First-principles data

Compound; Space group; System; Functional; Remark; Result; experimental value
NbTa2O6; P-3m1; +1.2% biaxial strain in the (0001) plane; DFT (PBE); without LO-TO splitting; highest phonon wavenumber at q = 0 (without LO–TO splitting) 588 cm⁻¹; -
Y2ScInN4; R3m; -; DFT (PBE); -; directionally averaged hole effective mass (harmonic mean) 0.431 m0; -
BaCaZn2Ge2; P-6m2; -; DFT (PBE); -; V/N 25.3 Å3/atom; -
CuPt-ordered InGaP2; R3m; +1.5% biaxial strain in the (0001) plane; DFT (PBE); -; calculated lowest direct bandgap 0.458 eV; unstrained InGaP2 (CuPt-ordered, R3m): band gap = 1.8 eV (298 K, spontaneously ordered sample, approximate value)
WMoTe4; -; two-dimensional crystal, -2.4% biaxial strain in its plane; DFT (PBE); -; "nearest-neighbor distance averaged over all atoms 2.725 angstrom; height difference Δz between the highest and lowest atoms 3.696 angstrom; d_min(Te–first shell) 2.724 angstrom; largest Te–ligand distance in the first coordination shell 2.729 angstrom"; -
RuSe2; Pnnm; -; GW (G₀W₀@PBEsol); -; calculated E_gap 0.62 eV; RuSe2 (Pa-3): band gap = 0.76 eV (single crystal, optical absorption)
2H-WSSe; -; +1% biaxial strain in the (0001) plane; HSE06@PBE; -; calculated E_gap 1.34 eV; WSSe (P3m1): optical gap = 1.89 eV (film, 1 layer, 4 K, reflectance contrast and photoluminescence)
NbN; P6_3mc; -; DFT-LDA; -; V/N 12.7 Å3/atom; NbN (Fm-3m): volume = 10.47 Å³/atom (diffraction)
FeCo4Ni3; P-4m2; -; PET-OMat-S (machine-learned potential); -; formation enthalpy -0.02 eV/atom; -
TaSiGe2; P-4m2; -; DFT (PBEsol); without LO-TO splitting; highest phonon wavenumber at q = 0 (without LO–TO splitting) 326 cm⁻¹; -
BaSrHf2O6; P4/mmm; +0.8% biaxial strain in the (110) plane; DFT (PBEsol); doubtful; directionally averaged hole effective mass (harmonic mean) 1.189 m0; -
Sc2PbSnO6; P4/mmm; -; vdW-DF-C09; doubtful: the average over energy may be far from the value at the Fermi level itself, and can even change the other way; DOS near EF (about ±0.2 eV) 1.034 states/eV per atom; -